Simulation summary

La3Rh4Ga2Si2 [Immm] by r²SCAN => magnetisation 0.018 T, spin polarisation at Fermi level -10 %
Ni3PdN [Pm-3m, No. 221] by r²SCAN => magnetisation 0.42 T, spin polarisation at Fermi level -67 %
CuV2(PO4)3 [C2] by r2SCAN+U => magnetisation 0.11 T, spin polarisation at Fermi level 100 %
MnCo3 [Pmmn, No. 59] by r²SCAN => magnetisation 2.23 T, spin polarisation at Fermi level -69 % [expt.: Co0.75Mn0.25 (alloy, Fm-3m): saturation moment per atom = 0.5 μB (magnetisation)]
Am2O2I [C2/m] by r²SCAN => magnetisation 1.34 T, spin polarisation at Fermi level 100 %
KCrV2O7 [P2/c, No. 13] by r2SCAN+U => magnetisation 0.26 T
Ce3Rh4Si4 [Immm] by r²SCAN => magnetisation 0.14 T, spin polarisation at Fermi level 51 %
Ta5S8 [P63/mmc] by r²SCAN => magnetisation 0.059 T, spin polarisation at Fermi level 74 %
Rb2NaPuBr6 [P21/c, No. 14] by r2SCAN+rVV10 => magnetisation 0.17 T
Ba2CaPtO6 [Fm-3m, No. 225] by r²SCAN => magnetisation 0.16 T, spin polarisation at Fermi level -100 %
K3NaU2Te6 [C2/m, No. 12] by r2SCAN+rVV10 => magnetisation 0.11 T, spin polarisation at Fermi level 100 %
MgNiCoO4 [Imma, No. 74] by r2SCAN+U => magnetisation 0.17 T, spin polarisation at Fermi level 100 %
Rb2PuTa2O7 [I4/mmm, No. 139] by r2SCAN+U => magnetisation 0.35 T, spin polarisation at Fermi level 81 %
Rb3YNp2S6 [C2/m] by r2SCAN+rVV10 => magnetisation 0.28 T
PuTc2Ge2C [P4/mmm, No. 123] by r²SCAN => magnetisation 0.68 T, spin polarisation at Fermi level 70 %
MgMnTiS4 [Imma, No. 74] by r²SCAN => magnetisation 0.42 T, spin polarisation at Fermi level 100 %
GdRu2Si2 [I4/mmm] by r²SCAN => magnetisation 1.00 T, spin polarisation at Fermi level -13 % [expt.: saturation moment per atom = 1.4 μB (ThCr2Si2-type tetragonal, forced ferromagnetic, single crystal, 5 K, magnetization)]
C10H10Cu3N4O12 [P21/c] by r2SCAN+rVV10 => magnetisation 0.033 T
Sr6BiO8 [Fm-3m, No. 225] by r²SCAN => magnetisation 0.027 T, spin polarisation at Fermi level 49 %
YMo2Fe5Co5 [P-1, No. 2] by r²SCAN => magnetisation 1.35 T, spin polarisation at Fermi level -22 %
VFeCoPt [Pmmm] by r²SCAN => magnetisation 0.43 T, spin polarisation at Fermi level -87 %
AgRhAsO6 [P-31c, No. 163] by r²SCAN => magnetisation 0.12 T, spin polarisation at Fermi level -43 %
Ni3Rh4 [Immm] by r²SCAN => magnetisation 0.78 T, spin polarisation at Fermi level -18 %
Rb3Eu(PO4)2 [P-3m1, No. 164] by r²SCAN => magnetisation 0.30 T
VO(H2PO2)2·H2O [C2/c] by r2SCAN+U+rVV10 => magnetisation 0.078 T
LiCe4OS6 [P63mc, No. 186] by r²SCAN => magnetisation 0.14 T, spin polarisation at Fermi level 100 %
SrHfCu4Al2 [P-6m2, No. 187] by r²SCAN => magnetisation 0.037 T, spin polarisation at Fermi level 4 %
tau-Ni21B6Sb2 by r²SCAN => magnetisation 0.059 T, spin polarisation at Fermi level -24 %
Cs2K3PuO6 [C2/m, No. 12] by r²SCAN => magnetisation 0.047 T
Y2MnRu5B2 [P4/mbm] by r²SCAN => magnetisation 0.19 T, spin polarisation at Fermi level 21 %
KCoRhCl6 [C2, No. 5] by r2SCAN+U+rVV10 => magnetisation 0.15 T
AgCoF3 [P-1, No. 2] by r2SCAN+U => magnetisation 0.50 T